Simulation summary

SnSe, sheet by GGA-PBEsol => lattice parameter along the a axis 4.231 Å, unit-cell edge length b 4.238 Å, mean distance to the closest neighbouring atom 2.684 Å, vertical height h between the lowest and highest atoms 2.708 Å
rhombohedral Al3 Ga1 O6 in R32 by PET-MAD-S 1.6 (machine-learned potential) => cell volume per atom 8.8 Å^3/atom
zinc-blende InAs in F-43m by r²SCAN (remark: doubtful: so small a gap may close between the k-points) => theoretical bandgap 0.09 eV [measured: band gap = 0.36 eV (zincblende, 300 K, direct)]
In2Ga3As5 in R3m, +2% biaxial strain in the (0001) plane by PET-MAD-S 1.6 (machine-learned potential) => cell volume per atom 25.8 Å^3/atom
monoclinic Mo2 Se8 V1 W1 in Pm by r2SCAN+D3(BJ) => average nearest-neighbor distance at the 3-coordinate Se site 2.542 Å
ilmenite-type ZnTiO3 in R-3, +1.2% biaxial strain in the (11-20) plane by rigid-ion Morse (force field) => elastic strain energy 2.785 meV atom⁻¹, direction-averaged in-plane stress σ_ip (positive for tension) 3.489 GPa
tetragonal As2 Ge1 S2 Te2 in I-4m2 by GGA-PBE (remark: doubtful: it includes the strain energy of another functional's geometry) => formation energy per atom 0.09 eV per atom
Li2TaNbO6 in C2 by GGA-PBE => orientationally averaged effective hole mass (harmonic average) 1.557 m_0
hexagonal silicon dioxide in P6_222, -2% equibiaxial strain in (10-10) by r²SCAN => direction-averaged in-plane stress σ_ip (positive for tension) -4.500 GPa
orthorhombic Hf1 O5 Sc2 in Cmc2_1, uniaxially strained by -2.4% along [100] by GGA-PBEsol (remark: doubtful) => orientationally averaged effective hole mass (harmonic average) 1.186 m_0
Al2PAs in R3m, -1.5% uniaxial strain along [0001] by r²SCAN => theoretical smallest valence-to-conduction band gap at the same k-point 2.591 eV
rhombohedral Co1 Ni3 Si8 in R-3m by GFN1-xTB (tight binding) => cell volume per atom 14.6 Å^3/atom
24R-silicon carbide by GFN1-xTB (tight binding) => cell volume per atom 11.3 Å^3/atom [measured: volume = 10.37 Å³/atom (24-layer polytype, diffraction)]
monoclinic Ge1 Ir2 Pd2 Si3 in Pm by GGA-PBEsol => DOS near E_F (about ±0.2 eV) 0.234 states/eV per atom
hexagonal As3 N1 Si3 in P6_3/m, +1.5% equibiaxial strain in (0001) by GGA-PBEsol (remark: doubtful: the gap is so narrow that the bands may be inverted) => orientationally averaged effective hole mass (harmonic average) 0.318 m_0
monoclinic Au2 Ni5 in C2/m by GGA-PBE => magnetic moment 0.38 μB per atom
Mn2NiV6O18 in P-1 by PBE+U => formation energy per atom -2.23 eV per atom
monoclinic Fe1 Pb2 Si2 Ta1 in C2/m by GGA-PBEsol => magnetic moment 0.36 μB per atom
rhombohedral O6 Sc2 Ti1 Y1 in R32, pressurized to 15 GPa by mBJ => magnetic moment 0.10 μB per atom
3R-cuprous aluminate by SevenNet-l3i5 (machine-learned potential) => formation energy per atom -2.08 eV per atom
rhombohedral Si5 Sn3 in R3m, +1.6% equibiaxial strain in (0001) by LDA => lattice parameter along the a axis 4.182 Å, lattice constant c 40.01 Å, mass per unit volume 4.082 g/cm^3, mean distance to the closest neighbouring atom 2.443 Å, shortest center-to-vertex distance in the Si coordination polyhedron 2.331 Å, longest Si bond length in the first coordination shell 2.587 Å
tetragonal O6 Sn1 Sr2 Ti1 in I4/m by GGA-PBE => lowest zone-centre optic mode frequency (negative when imaginary) -46.75 1/cm, direction-averaged optical dielectric constant 5.001, long-wavelength index of refraction (isotropic average) 2.236, birefringence (n_e − n_o) 0.017
monoclinic In1 N4 Sc3 in C2/m, ordered C2/m structure with 42% unlike-atom pairs by RPBE (remark: doubtful: it includes the strain energy of another functional's geometry) => energy per atom referenced to the C2/m-ordered phase with 46% unlike pairs -7.449 meV atom⁻¹
cubic Ge4 Sn1 V3 in P-43m, using the SnSi3Ge4 cell parameters by PBE+rVV10L => magnetic moment 0.35 μB per atom
HfZrO4 in I41/a, +1% uniaxial strain along [001] by optB88-vdW => theoretical smallest valence-to-conduction band gap at the same k-point 4.330 eV
tetragonal Ca1 O6 Sr1 Ti2 in I-42m by GGA-PBEsol (remark: doubtful) => orientationally averaged effective hole mass (harmonic average) 1.851 m_0
monoclinic Mo1 Se4 Ta1 in P2/m by rev-vdW-DF2 => cell volume per atom 21.0 Å^3/atom
trigonal Co1 Ir1 Ni1 Si6 in P3m1 by SevenNet-0 (machine-learned potential) => lowest zone-centre optic mode frequency (negative when imaginary) 34.27 1/cm
bismuth(III) telluride, atomically thin sheet by GGA-PBEsol => mean 2D Young's modulus 50.71 N/m
PbSe, sheet, +1% biaxial strain in its plane by HSE => theoretical smallest valence-to-conduction band gap at the same k-point 1.753 eV
monoclinic Co1 La1 P3 in C2/m by GGA-PBEsol => formation energy per atom -0.53 eV per atom
rhombohedral Ca1 O2 Zn1 in R3m by GGA-PBEsol => elastic stiffness constant C13 70.06 GPa, elastic stiffness constant C33 179.2 GPa, elastic stiffness constant C44 5.69 GPa, VRH Poisson's ratio 0.424